YSc2InN (space group #123), under uniaxial strain of +0.75% in the [110] direction by HSE12 -> density of states N(E) averaged over approximately EF ± 0.2 eV 0.378 states/eV per atom, strain energy 0.780 meV per atom, uniaxial stress (tension positive) 1.706 GPa
α-lithium oxide by BEEF-vdW -> atomic volume 8 A^3/atom [experiment: volume 8.19 Å³/atom (diffraction)]
Cu2Ag2Zn (space group #139) by optB86b-vdW -> atomic volume 14 A^3/atom
Ti4B2PSe (space group P-6m2) by DFT (LDA) -> computed VBM–CBM gap 0.0 eV
SrAgPO4 (space group Cmcm) by TPSS -> computed VBM–CBM gap 2.1 eV
Cd5SSeTe3 (space group #160), under uniaxial strain of +0.8% in the [0001] direction by DFT (r2SCAN) -> atomic volume 32 A^3/atom
Cs2SnHgBr6 (space group #148), +2.4% biaxial strain parallel to (0001) by vdW-DF -> strain energy 4.600 meV per atom, average of the two in-plane principal stresses (tension taken as positive) 0.794 GPa
Pb7Sn3 (space group C2/m) by BEEF-vdW -> atomic volume 32 A^3/atom